Benchmark for TmZn (Pm-3m)

Poisson's ratio. Calculations give 0.292 with BLYP, 0.282 with MS2, 0.24 with HSE06, 0.274 with PBE+D3, 0.258 with B3LYP, 0.26 with r2SCAN+D4, 0.283 with PBEsol, 0.306 with LDA, 0.259 with RPBE, 0.284 with rVV10, 0.235 with PBE0, 0.272 with PBE, 0.259 with r2SCAN and 0.248 with HSEsol. Measurements give 0.27 (single crystal, 300 K, Hill average of measured single-crystal elastic constants).

Shear modulus. Calculations give 35.6 GPa with optB86b-vdW, 36.7 GPa with MS2, 28.7 GPa with BLYP, 34.4 GPa with RPBE, 44.1 GPa with r2SCANh, 36.9 GPa with PBEsol, 44.4 GPa with PBE0, 34.8 GPa with rev-vdW-DF2, 35.5 GPa with PBE, 41.5 GPa with r2SCAN, 42.2 GPa with HSE06, 36.9 GPa with AM05, 34.8 GPa with LDA and 43.7 GPa with HSEsol. Experiment gives 38.1 GPa (single crystal, 300 K, Hill average of measured single-crystal elastic constants).

Lattice constant a. Calculations give 3.523 Å with PBE0, 3.506 Å with r2SCAN0, 3.489 Å with r2SCAN, 3.52 Å with PBE, 3.496 Å with r2SCANh, 3.551 Å with B3LYP, 3.482 Å with HSEsol, 3.549 Å with LAK, 3.466 Å with r2SCAN+D3, 3.442 Å with LDA, 3.526 Å with HSE06, 3.459 Å with PBEsol, 3.456 Å with HSE06+D3 and 3.5 Å with optB88-vdW. In the lab it is 3.51 Å.